Computed values

[DFT-r2SCAN] MgPt2Si2(0 1 0) surface (C2/m, monoclinic), 6.8 Å thick film: surface energy σ = 2.03 J/m2
[r2SCAN+rVV10] CaRh2GaGe (I4mm, tetragonal), neutral Rh antisite on the Ge site, 25-atom supercell: D(E) averaged from about 0.4 eV below to about 0.4 eV above EF = 0.434 states/eV per atom
[DFT-PBEsol] Sn2TiO4 (P42/mbc, tetragonal): theoretical maximum gap around the Fermi energy = 1.045 eV, theoretical energy separation between the highest filled and lowest empty states = 1.045 eV; vs experiment: band gap 1.5 eV (powder, surface photovoltage spectroscopy)
[vdW-DF3-opt2] PbCd4Te5(1 0 0) surface (Imm2, orthorhombic), 9.2 Å thick film: electron affinity = 3.92 eV
[DFT-HSE06] Ge3Si5 (P-4m2, tetragonal), neutral H interstitial, 32-atom supercell: theoretical maximum gap around the Fermi energy = 0.728 eV, theoretical energy separation between the highest filled and lowest empty states = 0.000 eV
[optB88-vdW] D011 NiAl3, As atom occupying an Al lattice site (3-fold site), substitution level 1/24: D(E) averaged from about 0.4 eV below to about 0.4 eV above EF = 0.289 states/eV per atom
[mBEEF] Nb6IrSn (Pm-3, cubic), As atom occupying a Sn lattice site, substitution level 1/4: D(E) averaged from about 0.4 eV below to about 0.4 eV above EF = 1.005 states/eV per atom
[DFT-r2SCAN] In4Al2AsSb5 (C2): me* = 0.04 m₀
[PET-OMat-S (machine-learned potential)] Hf2TiPt2NiAl3 (Amm2, orthorhombic): θD^el = 331.3 K
[DFT-PBEsol] AgVF6 (C2/m, monoclinic) (remark: doubtful): harmonic mean of the directional hole effective masses = 1.580 m₀
[DFT-HSE06] SrSnHf2O6 (R3), neutral O vacancy (next to 2 Hf), 30-atom cell: theoretical maximum gap around the Fermi energy = 1.725 eV, theoretical energy separation between the highest filled and lowest empty states = 1.725 eV
[r2SCAN+SOC] Pb4SnSeTe4(1 1 0) surface (I4mm, tetragonal), 12.7 Å thick film (remark: doubtful: it includes the strain energy of another functional's geometry): surface energy σ = 0.12 J/m2
[DFT-r2SCAN] Mg2Co4AsP3 (Amm2, orthorhombic): formation energy from the elements = -0.46 eV atom⁻¹
[HISS] Zr3NO(0001) surface (R-3, rhombohedral), 10.4 Å thick film (remark: doubtful: it includes the strain energy of another functional's geometry): surface energy σ = 1.89 J/m2
[MACE-MPA-0 (machine-learned potential)] AgAlSiTe2Se2 (C2, monoclinic): formation energy from the elements = -0.39 eV atom⁻¹
[DFT-r2SCAN] Ce2Fe12Co5 (R-3m) (remark: doubtful): D(E) averaged from about 0.4 eV below to about 0.4 eV above EF = 1.019 states/eV per atom, spin polarization near the Fermi level = -69.18 %, maximum spin magnetic moment on a single atom = 2.843 μ_B
[DFT-r2SCAN] Nb2Ru3 (I4/mmm, tetragonal): cell parameter a = 3.181 angstrom, c lattice constant = 15.46 angstrom, crystal density = 10.38 g/cc, mean nearest-neighbour (NN) spacing = 2.628 angstrom, Nb–neighbour distance averaged over the 8 closest atoms = 2.688 angstrom
[MACE-MPA-0 (machine-learned potential)] Ba2SrReO6 (C2/m, monoclinic): volume per atom = 16.3 Å³/atom
[DFT-r2SCAN] Nb8Pt, slab model of the (110) surface, thickness ~14 Å, Ti replacing the outermost Nb atoms: D(E) averaged from about 0.2 eV below to about 0.2 eV above EF = 1.411 states/eV per atom
[DFT-PBEsol] MnPt4PdAs (P4/mmm, tetragonal), Mo atom occupying a Mn lattice site, substitution level 1/4: cell parameter a = 3.939 angstrom, c lattice constant = 6.984 angstrom, average nearest-neighbor distance at the 12-coordinate dopant site = 2.742 angstrom, volumetric strain based on volume per atom = 0.609 %
[DFT-PBEsol] U2PtC2 (I4/mmm, tetragonal): D(E) averaged from about 0.2 eV below to about 0.2 eV above EF = 1.762 states/eV per atom, spin polarization near the Fermi level = 65.92 %, maximum spin magnetic moment on a single atom = 0.879 μ_B
[MS-B86bl] TaTi4C5(0 0 1) surface (I4/m, tetragonal), 8.7 Å thick film: theoretical bandgap energy = 0.00 eV
[PET-MAD-S 1.6 (machine-learned potential)] Sn2Ge5Se5Te2 (Imm2): formation energy from the elements = -0.17 eV atom⁻¹
[HISS+SOC] Ti4Rh2Pt2Cu3AgAl4 (I-42m, tetragonal) (remark: doubtful: it includes the strain energy of another functional's geometry): mixing energy relative to Ti2RhPtCu2Al2 and Ti2RhPtAg2Al2 in the P-4m2 structure = 4.980 meV per atom
[DFT-PBEsol] WMo6 (I4/mmm, tetragonal): volume per atom = 15.4 Å³/atom
[SCAN+rVV10] BaO, slab model of the (10-10) surface, thickness ~8 Å, Ca replacing the outermost Ba atoms: electron affinity = 1.90 eV
[DFT-HSE06] GaAl5N4P2 (Cm, monoclinic), neutral Al vacancy (site 3 of 5), 24-atom supercell, elemental reference states (remark: doubtful: it includes the strain energy of another functional's geometry): ΔEf = 4.95 eV
[DFT-PBEsol] HfCu2Si2(1 0 0) surface (I4/mmm, tetragonal), 3.7 Å thick film: D(E) averaged from about 0.2 eV below to about 0.2 eV above EF = 0.733 states/eV per atom
[DFT-HSE06] Au2Cu(0 0 1) surface (I4/mmm, tetragonal), 21.9 Å thick film: theoretical bandgap energy = 0.00 eV
[MS-PBEl] Mg14GaSn (P-6m2), neutral Mg vacancy (next to 1 Ga, 10 Mg and 1 Sn), 32-atom cell: D(E) averaged from about 0.4 eV below to about 0.4 eV above EF = 0.409 states/eV per atom
[rVV10] InGaSSe (P3m1, trigonal), 2D slab, 2 monolayers: harmonic mean of the directional hole effective masses = 1.882 m₀
[DFT-PBEsol] Mg3ZrPd4 (P4/mmm, tetragonal): D(E) averaged from about 0.4 eV below to about 0.4 eV above EF = 0.497 states/eV per atom